With DFT (PBEsol), we obtain for MgCdIn4O8 [F-43m] an incompressibility of 141 GPa.
Calculations on a Cl-for-S substitution in thiospinel CuTi2S4 (12.5% Cl-doped) with DFT (PBE) yield a cell parameter a of 10.07 Å, a doped-site bond distance d_avg, averaged over the 4 nearest neighbours of 2.582 Å and a ΔV_atom/V_atom of 1.462 %.
With HSE06 hybrid DFT, we obtain for the (110) surface of AgGaTe2 [I-42d] (11.1 Å film) an IP of 5.7 eV.
With MACE-MPA-0+D3(BJ) (machine-learned potential), we obtain for the (11-20) facet of Al3PAs2 [P3m1] (t_film = 6.0 Å) a surface energy of 0.9 J m-2.
Calculations on the (110) surface of Heusler MnCo2Si [Fm-3m] (5.9 Å film) with DFT (PBEsol) yield a work function φ of 4.8 eV.
With GFN1-xTB (tight binding), we obtain for marshite (CuI) an incompressibility of 53 GPa. As measured, it has a bulk modulus of 36.6 GPa (powder, high-pressure neutron diffraction).
Calculations on the (11-20) facet of InAuPdSn [P3m1] (t_film = 6.3 Å) with r2SCAN meta-GGA yield an electronic DOS in a window of about ±0.2 eV centered on the Fermi energy of 0.485 states/eV per atom.
Calculations on a Sb-for-P substitution (site 2 of 2) in Ti2P [P31m] (sublattice concentration 1/9) with LAK (remark: doubtful: the average over energy may be far from the value at the Fermi level itself, and can even change the other way) yield an electronic DOS in a window of about ±0.4 eV centered on the Fermi energy of 0.682 states/eV per atom.